First-principles data

- Th2Al3Si4 [Cmce]: RPBE E_ads(N) from RPBE -1.55 eV
- Ca₂Pt₃Si [R-3m]: r2SCANh V/N 18 Å³ per atom
- Ti₂NbTl [P4/mmm], (001) face: r2SCAN (remark: on the Ti side of (001), O next to Ti, H to Nb and Ti) r2SCAN dissociative adsorption energy of H₂O (adjacent fragments) -2.60 eV
- Na₈Tl₇Ni₈ScF₄₈ [P312], (0001) face: r2SCAN (remark: may be polar) surface energy per unit area 0.5 J/m^2
- Ga₂GeSe [I-42d]: HSE06+D3 ΔEf -0.3 eV per atom
- Cs₂HfSe₃ [Cmcm], neutral Se vacancy defect (Vac_{Se}): r2SCAN+rVV10 ΔM_tot per vacancy 0.00 Bohr magnetons
- CsTlO [C2/m], (31-1) face: r2SCAN surface energy per unit area 0.1 J/m^2
- ThGa2 [I41/amd]: r2SCAN ΔEf -0.7 eV per atom [experimental value: formation enthalpy -165.3 kJ/mol (298.15 K, high-temperature gallium solution calorimetry)]
- CaAg2Zn3 [P6/mmm]: PBEsol V/N 18 Å³ per atom
- Ti₂GaSb₃ [P-4m2], (001) face: r2SCAN electron work function 4.7 eV
- Lu₂ZrO₅ [C2/c], neutral Lu vacancy defect (Vac_{Lu}): r2SCAN ΔM_tot per vacancy 1 Bohr magnetons
- SrPd₄P₃ [P4/mmm]: r2SCAN magnetization M 0.0 Bohr magnetons per atom